crystal, space group, system, theory, remark, result, expt.
diamond-cubic Ge, -, -, WC, -, DOS near E_F (about ±0.4 eV) 0.049 states/eV per atom, -
Hf2NbN3, Immm, "neutral N vacancy (site 2 of 2), 30-atom cell, from the pure elements", PBEsol, -, defect formation enthalpy ΔH_f 3.11 eV, -
VNbN2, P3m1, "(11-20) surface, 6.2 Å film", PBEsol, -, calculated band-gap energy 0.00 eV, -
NbVC, P3m1, -, PET-OMat-S (machine-learned potential), without LO-TO splitting, maximum zone-center phonon frequency (no LO-TO splitting) 614 cm^-1, -
Sn4Ge7Si, P3m1, "point defect Ge_{Sn}^{0} (site 1 of 4), supercell size: 36 atoms", r2SCAN, -, calculated gap between the highest occupied and lowest unoccupied levels 0.000 eV, -
Sn3GeSi4C8, R3m, -, HSE06@PBE, -, calculated band-gap energy 1.69 eV, -
shandite-type Ni3In2S2, -, "point defect Ga_{In} (6-fold site), sublattice concentration 1/8", r2SCAN, -, DOS near E_F (about ±0.4 eV) 0.425 states/eV per atom, -
tetragonal WSi2, -, "(110)-oriented surface, 9.1 Å thick layer", PBEsol, -, work function Φ 4.42 eV, WSi2 (I4/mmm): work function 4.7 eV (300 K)
Sc2InY2N5, Immm, "(010)-oriented surface, 4.7 Å thick layer", revTPSS, -, calculated direct band gap 1.104 eV, -
NaLi5CdCl8, Immm, -, PBE+D3(BJ), -, electron effective mass 0.50 m0, -
TiSnSe4, P2/m, -, MACE-MPA-0 (machine-learned potential), doubtful: it includes the strain energy of another functional's geometry, formation energy -0.68 eV atom⁻¹, -
huebnerite MnWO4, -, -, PBEsol, -, highest spin moment of any atom 4.309 Bohr magnetons, "ordered moment 4.5 μB (wolframite, monoclinic P2/c, for Mn, 9 K, neutron diffraction)"
Bi4Sb4Se5STe6, Pm, -, PBE+D3(BJ), -, energy relative to the composition-weighted average of Bi2Sb2S3Te3 and Bi2Sb2Se3Te3 in their R3m forms 3.101 meV per atom, -
ordered W0.5Mo0.5Si2, C2/m, -, PBE, -, shortest nearest-neighbor distance 2.596 angstrom, -
Cd4S3Se, Pmm2, "neutral Se vacancy, 32-atom cell", HSE06@PBE, -, calculated largest gap near E_F 1.861 eV; calculated gap between the highest occupied and lowest unoccupied levels 1.861 eV, -
MgHg2ZnS4, Pmm2, -, PBEsol, -, lattice constant a 4.013 angstrom; b-axis length 4.022 angstrom; c-axis length 11.44 angstrom, -
KMgP, P4/nmm, "neutral K vacancy, 24-atom cell", HSE06, doubtful, calculated largest gap near E_F 2.496 eV; M_tot per cell 1 Bohr magnetons, -
FeB-type LaSi, -, "(010)-oriented surface, 7.9 Å thick layer", vdW-DF-cx, -, work function Φ 3.04 eV, -
ordered In0.5Ga0.5N, Pmc2_1, "(010)-oriented surface, 17.5 Å thick layer", PBE, -, ionisation energy 4.95 eV, -
Mg2Cd4Te5S, Cm, -, PBEsol, doubtful: it relaxed to a cell whose proportions differ from the given one's by over 8%, volume per atom 32.0 Å³ per atom, -
ordered Ga0.5Al0.5N, P3m1, "point defect Al_{Ga}^{0}, biaxially strained by -2% in the (0001) plane, cell of 36 atoms", PBEsol, -, average outward displacement of the defect's nearest neighbors -0.046 angstrom; largest displacement magnitude among host-lattice atoms 0.054 angstrom, -
NaNbO3, -, "(10-11)-cut slab, t ≈ 9 Å, outermost O atoms replaced with Se", PBE, -, CBM depth below vacuum 3.75 eV, -
M'-YTaO4, -, "(010)-oriented surface, 5.5 Å thick layer", PBE, -, surface formation energy 0.53 J/m², -
GeSb2Se4, R3m, "nanosheet, layer number N = 1", PET-MAD-S 1.6 (machine-learned potential), doubtful: it includes the strain energy of another functional's geometry, formation energy -0.20 eV atom⁻¹, -
HfWN2, P-6m2, "point defect O_{N}, dopant: O, 5.56%", PBE, -, DOS near E_F (about ±0.4 eV) 0.247 states/eV per atom, -
In2ScGaAl2N6, Cm, -, PET-OMat-S+D3(BJ) (machine-learned potential), -, bulk modulus K 156 GPa, -
ordered Sn0.5Ge0.5Se, P2_1/m, "nanosheet, layer number N = 1", LDA, -, CBM depth below vacuum 4.07 eV, -
Hf2TaNbC4, P4/mmm, -, PBE, -, lattice constant a 3.228 angstrom; c-axis length 9.108 angstrom; volumetric mass density 11.88 g/cc; average nearest-neighbor distance ⟨d_NN⟩ 2.262 angstrom; shortest nearest-neighbor distance 2.250 angstrom, -
alpha-Si3N4, -, "point defect S_{N} (site 2 of 4), sublattice concentration 1/16", B3LYP, "doubtful: the run may have ended in a false, metastable or unconverged electronic or spin state", calculated largest gap near E_F 3.931 eV; calculated gap between the highest occupied and lowest unoccupied levels 0.000 eV; M_tot per cell 0.500 Bohr magnetons; highest spin moment of any atom 0.021 Bohr magnetons, "undoped Si3N4 (P31c): optical gap 5.6 eV (powder, diffuse reflectance edge)"
SnSiO4, Cmmm, "neutral Sn vacancy, 24-atom cell, from the pure elements", LDA, doubtful: it includes the strain energy of another functional's geometry, defect formation enthalpy ΔH_f 9.84 eV, -
ordered SnS1.5Se0.5, Cm, -, SevenNet-l3i5+D3(BJ) (machine-learned potential), -, volume per atom 23.6 Å³ per atom, -
TaWSe4, P-6m2, "neutral W vacancy, 24-atom cell", PBEsol, doubtful, DOS near E_F (about ±0.4 eV) 0.699 states/eV per atom, -